DFT results

VCr2Se2Te4 in C2/m, two-dimensional crystal, thickness 1 layer | rVV10 | calculated band gap Eg: 0.0 eV
InAlO3 in R3c | revPBE+D3(BJ) | calculated band gap Eg: 2.3 eV
Hf2SnSiO8 in I-4m2 | HSE06@PBE | calculated band gap Eg: 5.1 eV
HgZnS2(11-20) in R3m, film 4.0 angstroms in thickness | HSE06@PBE | calculated band gap Eg: 2.9 eV
wurtzite zinc oxide(10-10), film 8.4 angstroms in thickness | DFT (LDA) | calculated band gap Eg: 1.2 eV [experiment: bulk ZnO (P63mc): band gap 3.2 eV (300 K)]
beta-gallium oxide(100), film 17.9 angstroms in thickness | HSE06@PBE | calculated band gap Eg: 4.0 eV [experiment: bulk Ga2O3 (β, C2/m): optical gap 4.7 eV (single crystal, (100) face, UV transmission)]
AlB2-type vanadium diboride | DFT-r2SCAN | calculated band gap Eg: 0.0 eV [experiment: band gap 0 eV (a metal, no gap)]
WMoSe3Te in C2/m, two-dimensional crystal, thickness 1 layer | DFT-PBE | calculated band gap Eg: 1.3 eV
SnSSe in P63mc | HSE06@PBE | calculated band gap Eg: 1.3 eV [experiment: SnSSe (alloy, P-3m1): band gap 1.59 eV (nanostructure, diffuse reflectance)]
ScAl2In3N6(010) in C2/m, film 4.7 angstroms in thickness | vdW-DF2 | calculated band gap Eg: 0.0 eV
2H-SiC in P63mc | HSE06@PBE | calculated band gap Eg: 3.2 eV [experiment: band gap 3.3 eV (2H, indirect)]
InS in C2/m, sheet, 2 layers | HSE06@PBE | calculated band gap Eg: 2.6 eV [experiment: bulk InS (orthorhombic, Pnnm): band gap 1.9 eV]